Calculated properties

GGA-PBEsol gives TiNbCr2C2 (P4mm) an energy of formation of -0.52 eV per atom. SevenNet-l3i5 (machine-learned potential) predicts that spinel CuCr2Se4 has an energy of formation of -0.50 eV per atom. GGA-PBEsol gives tetragonal RbCuAlN2 (No. 115) (remark: doubtful: it includes the strain energy of another functional's geometry) an energy of formation of -0.15 eV per atom. GGA-PBEsol predicts that tetragonal Sn2CdZnO4 (No. 123) has an energy of formation of -0.92 eV per atom. AM05 predicts that orthorhombic BaCaTi2O6 (No. 38) (remark: doubtful: it includes the strain energy of another functional's geometry) has an energy of formation of -3.22 eV per atom. SevenNet-0 (machine-learned potential) gives monoclinic Ni4GeSi3 (No. 6) an energy of formation of -0.45 eV per atom. PET-OMat-S (machine-learned potential) predicts that monoclinic CdMnSe2 (No. 6) has an energy of formation of -0.51 eV per atom. GGA-PBE predicts that tetragonal Mg2CrNi5B2 (No. 127) has an energy of formation of -0.20 eV per atom. LDA gives trigonal Ta2HfMoSe8 (No. 156) (remark: doubtful: it includes the strain energy of another functional's geometry) an energy of formation of -0.85 eV per atom. LDA predicts that trigonal BaPb2P2 (No. 164) has an energy of formation of -0.49 eV per atom. GGA-PBE gives hexagonal Cs2Cd3N2Se (No. 191) an energy of formation of 0.15 eV per atom. GGA-PBE predicts that CaNi4PbSi2 (P-6m2) (remark: doubtful: it includes the strain energy of another functional's geometry) has an energy of formation of -0.33 eV per atom. GGA-PBEsol predicts that ZrSi2C2Sn (Imm2) (remark: doubtful: it includes the strain energy of another functional's geometry) has an energy of formation of 0.15 eV per atom. GGA-PBEsol predicts that In4P3As (Amm2) has an energy of formation of -0.20 eV per atom. In experiments on RuS2 (Pa-3), the formation enthalpy is -205.9 kJ/mol (298 K). PBE+D3(BJ) gives pyrite-type RuS2 an energy of formation of -0.76 eV per atom. PET-MAD-S 1.6 (machine-learned potential) predicts that tetragonal Hf2ZrNb2N5 (No. 107) has an energy of formation of -1.64 eV per atom.